GGA-PBEsol gives AgAu4 [C2/m] (+1.5% strain along [010], no Poisson relaxation) an average DOS within approximately ±0.2 eV of the Fermi level of 0.273 states/eV per atom, an E_strained − E_unstrained of 2.215 meV atom⁻¹ and a stress along the uniaxial loading direction (positive for tension) of 2.753 GPa.
MS2 gives scandium(III) oxide (Sc2O3) [R-3c] an electron band mass of 1.72 m₀.
GGA-PBE predicts that TaY3O7 [Cmcm] ((001)-plane biaxial strain: +2%) (remark: doubtful) has an electron band mass of 1.02 m₀.
r2SCAN meta-GGA predicts that CdLiBi [P4/nmm] (on the lattice of MgLiBi) has an average DOS within approximately ±0.2 eV of the Fermi level of 0.255 states/eV per atom.
PBE+D3(BJ) gives Ga2TeSe [P-6m2] (P = 8 GPa) a lowest zone-centre optic mode frequency (negative when imaginary) of 37.18 cm^-1.
GGA-PBE predicts that Cd3STe2 [P-3m1] has an average DOS within approximately ±0.2 eV of the Fermi level of 0.297 states/eV per atom.
GGA-PBEsol predicts that In3Al2P3As2 [Cm] (remark: doubtful) has a hole eff. mass (directional harmonic avg.) of 0.179 m₀.
HSE06@PBE predicts that Sn2GeSiO8 [Pmmm] has a calculated band gap of 2.71 eV.
GGA-PBE gives HfZrN2 [P-6m2] (remark: doubtful) a Fermi velocity averaged over the Fermi surface of 5.674 10⁵ m/s.
MACE-MPA-0 (machine-learned potential) gives Pt3In5Al [P3m1] (-0.5% uniaxial strain along [0001]) an atomic volume of 21.9 Å^3/atom.
GGA-PBE gives a 2D form of Bi2FeSe4 (remark: doubtful) a WF of 4.26 eV.
GGA-PBE predicts that Eu2OTe [R-3m] has a Fermi velocity averaged over the Fermi surface of 1.462 10⁵ m/s and a highest spin moment of any atom of 6.600 μ_B.
r2SCAN meta-GGA gives ZrFeKF7 [Cmcm] a net magnetic moment μ of 0.40 Bohr magnetons per atom.
GGA-PBEsol predicts that wurtzite gallium monoarsenide [P63mc] has a ρ of 5.300 g/cm^3, an average nearest-neighbour interatomic distance of 2.448 Å, an a of 3.990 Å, a c of 6.575 Å and a minimum distance from Ga to any other atom of 2.448 Å. Experiment gives it a = 3.989, c = 6.564 Å (powder). Experiment gives GaAs (zincblende, F-43m) a density of 5.316 g/cm³ (300 K).
PBEsol+D3(BJ) predicts that CeLaO3 [P3m1] has a highest spin moment of any atom of 0.780 μ_B.
LAK predicts that zinc monoxide (ZnO) [P63mc] has a calculated lowest direct bandgap of 1.330 eV. As measured, ZnO (wurtzite, P63mc) has a band gap of 3.37 eV (bulk).
PBE+D3(BJ) predicts that SbSeS [C2/m] has an atomic volume of 24.1 Å^3/atom.
GGA-PBEsol predicts that 2H-carborundum [P63mc] (uniaxial [1-100] strain of -1.2%) has a strain averaged over the two transverse directions of 0.180 %.
PW91 gives Mn2LiO3 [C2/c] ((100)-plane biaxial strain: +3%) (remark: not the ground state) an average DOS within approximately ±0.4 eV of the Fermi level of 0.347 states/eV per atom, a near-E_F spin polarization of 37.00 % and a highest spin moment of any atom of 4.125 μ_B.
PET-OMat-S (machine-learned potential) gives Sr2Ga3Al5 [P2] (remark: without LO-TO splitting) a highest optical phonon frequency at Γ of 352 cm^-1.
rSCAN predicts that InSc4YN6 [Cm] (remark: doubtful: it includes the strain energy of another functional's geometry) has an E_form of -1.77 eV per atom.
GGA-PBE gives tetragonal zirconium oxide ((001)-plane biaxial strain: +1%) a lowest zone-centre optic mode frequency (negative when imaginary) of 40.81 cm^-1, an average electronic part of the relative permittivity of 5.507, a polarization-averaged long-wavelength refractive index of 2.347 and a birefringence (n_e − n_o) of -0.184. In the lab, ZrO2 (tetragonal, P42/nmc) shows a refractive index of 2.05 (film, visible region, approximate). In the lab, unstrained ZrO2 (phase not stated) shows a size of the birefringence of 0.07. In the lab, unstrained ZrO2 (tetragonal, P42/nmc) shows an electronic permittivity of 4.9 (orientation average).
PBE+D3(BJ) gives Bi2Sb2S3Se3 [R3m] (uniaxial [1-100] strain of +1.5%) (remark: doubtful: the gap is so narrow that the bands may be inverted) an electron band mass of 0.19 m₀.
GGA-PBE gives Al3ScN4 [Cm] an electron band mass of 0.32 m₀.